rhombohedral Al2B5N4P3 in R3m by rev-vdW-DF2 => density of states within about 0.4 eV of the Fermi level 0.116 states/eV per atom
cubic TiCoBi in F-43m by SCAN => electron effective mass 1.91 m_e
orthorhombic YNiGe2 in Cmcm, +1% (010) biaxial strain by PET-OMAD-S (machine-learned potential) => volume 17 Å³/atom
cubic ZrPt3 in Pm-3m, in the LaPt3 lattice by DFT-HSE06 => density of states within about 0.2 eV of the Fermi level 0.128 states/eV per atom
AgGaP2SeS5 in P1 by HSE06+D3 => computed band gap 2.0 eV
RuO4 in C2/c, +1% biaxial strain in the (001) plane by r2SCAN+D3(BJ) => energy relative to the unstrained cell -0.003 meV/atom, mean in-plane stress, positive in tension 0.318 GPa
orthorhombic Fe5MnNi6 in Immm by SevenNet-l3i5 (machine-learned potential) => lowest optical phonon at the zone centre (negative if imaginary) 93.62 cm⁻¹
hexagonal RbKHgSb in P-6m2 by DFT-HSE06 => computed band gap 0.0 eV
hexagonal iron cyanamide (FeCN2) in P63/mmc by CHGNet 0.3.0 (machine-learned potential) (remark: not the ground state) => volume 11 Å³/atom [expt.: volume 10.87 Å³/atom (293 K, diffraction)]
tetragonal Cr3NiN in P-4m2 by DFT-PBEsol => bulk modulus 284 GPa
cubic tin(IV) oxide (SnO2) in Fd-3m by DFT-PBEsol => computed smallest direct gap 1.945 eV [expt.: SnO2 (rutile, P42/mnm): band gap 3.8 eV (powder, UV-vis-NIR diffuse reflectance)]
hexagonal UPt2Sn in P63/mmc by DFT (LDA) => volume 21 Å³/atom
cubic Rh7Zn in Fm-3m by DFT-PBEsol => Poisson's ratio (Hill average) 0.280, longitudinal speed of sound in a polycrystal 6.142 km/s, transverse speed of sound in a polycrystal 3.394 km/s, elastic Debye temperature 473.3 K
monoclinic CdAl4As2P2S in Pm, -1.5% (001) biaxial strain by DFT-r2SCAN => volume 22 Å³/atom
hexagonal xenon (Xe) in P63/mmc by r2SCAN+D3(BJ) => volume 61 Å³/atom
In2Si2O7 in P21/m, -0.75% uniaxial strain along [100] by DFT-PBEsol => electron effective mass 0.32 m_e